We ran DD-r2SCANH on C₆H₄ClNO (space group P2₁) (under biaxial strain of +1% in the (100) plane) and found that its calculated band gap is 3.5 eV.
When InSc₂CSn (space group P4/mmm) is calculated with r2SCAN-L, the reflectance at 589 nm is 53.63 %, the refractive index at 589 nm is 3.477, the extinction coefficient at 589 nm is 3.154, the refractive index at 193 nm is 1.185 and the extinction coefficient at 193 nm is 2.000.
We ran PBEsol on FeCo2Ni (space group P4/mmm) (on the lattice of WCo2Ni) and found that its mean distance to the nearest neighbour is 2.501 Å and its mean distance from the Fe site to its 12 nearest neighbours is 2.519 Å.
We ran r²SCAN on ZrTi6C2N5 (space group Cm) (-3% uniaxial strain along [010], other dimensions held) and found that its density of states within about 0.4 eV of the Fermi level is 0.319 states/eV per atom, its energy relative to the unstrained cell is 18.94 meV/atom and its uniaxial stress, positive in tension is -21.06 GPa.
We ran r2SCAN+D3(BJ) on Mo₂TiS₈ (space group P-3m1) (under 2 GPa pressure) and found that its change in volume is -6.810 %.
We ran PBEsol on zinc telluride (space group R3m) and found that its bulk modulus is 50 GPa. When ZnTe (F-43m) is measured, the bulk modulus is 51 GPa.
We ran r2SCAN+D3(BJ) on Ti₂TaSe₆ (space group C2/m) and found that its shortest distance from Ti to its first shell of neighbours is 2.525 Å and its longest distance from Ti to its first shell of neighbours is 2.588 Å.
We ran PBEsol on Ti₂HfC₄ (space group Immm) and found that its calculated band gap is 0.0 eV.
When potassium hexachlorotantalate(IV) (space group Fm-3m) (under biaxial strain of -0.5% in the (110) plane) is calculated with r²SCAN, the density of states within about 0.2 eV of the Fermi level is 0.980 states/eV per atom, the energy relative to the unstrained cell is 0.237 meV/atom and the mean in-plane stress, positive in tension is -0.171 GPa.
When Al₅Ir₂Co₂Rh (space group P4/mmm) (lattice parameters set to RhCo₂Ni₂Al₅ values) is calculated with PBEsol+DMFT, the largest lasting moment of a d shell in the paramagnet is 0.213 μB, the largest instantaneous moment of a d shell is 1.319 μB and the mass enhancement of the quasiparticles is 1.374.
We ran HISS on Ti2IrAl5 (space group C2/m) and found that its elastic Debye temperature is 501.1 K.
We ran PBEsol on Ga2Al4P3As3 (space group Pm) (-1% biaxial strain in the (001) plane) and found that its volume is 21 Å³/atom.
We ran PET-OMAD-S (machine-learned potential) on CdTa₈ (space group I4/mmm) and found that its volume is 18 Å³/atom.
When KSbF6 (space group Fm-3m) (+1.5% uniaxial strain along [001]) is calculated with PBEsol, the energy relative to the unstrained cell is 0.179 meV/atom and the uniaxial stress, positive in tension is 0.529 GPa.
We ran PBEsol on MgZn₂La₄ (space group R-3m) (lattice parameters set to La₄Zn₂Al values) and found that its density of states within about 0.2 eV of the Fermi level is 1.157 states/eV per atom.
We ran r²SCAN on LiCd₉ (space group Pmmm) and found that its volume is 21 Å³/atom.
We ran PET-OMat-S (machine-learned potential) on Hg₅MgSe₂Te₄ (space group P3m1) and found that its lowest optical phonon at the zone centre (negative if imaginary) is 14.80 cm⁻¹.
We ran r2SCAN0 on VSrSbO₆ (space group P1) and found that its median energy of the optical transitions is 9.180 eV.
We ran rMS-RPBEl on BaAs₃ (space group P2₁/c) (lattice parameters set to BaP₃ values) and found that its onset of strong absorption (10 per μm) is 1.489 eV, its reflectance at 589 nm is 42.77 %, its refractive index at 589 nm is 4.157, its extinction coefficient at 589 nm is 1.569, its refractive index at 193 nm is 1.568 and its extinction coefficient at 193 nm is 2.501.
We ran r²SCAN on Ge3Se (space group Cmcm) and found that its formation energy is 0.3 eV/atom.
We ran PBEsol on GaMo₂C (space group P-6m2) and found that its mean Fermi velocity is 3.669 10⁵ m/s.
We ran AM05 on AuCu2GaS4 (space group I-42m) (-2% biaxial strain in the (001) plane) and found that its density of states within about 0.2 eV of the Fermi level is 0.638 states/eV per atom.
We ran LDA on Ba5As2OSe (space group P4/mmm) (remark: doubtful: it includes the strain energy of another functional's geometry) and found that its formation energy is -1.8 eV/atom.
When Ga₂CoTi (space group Cmcm) is calculated with PBEsol, the volume is 14 Å³/atom.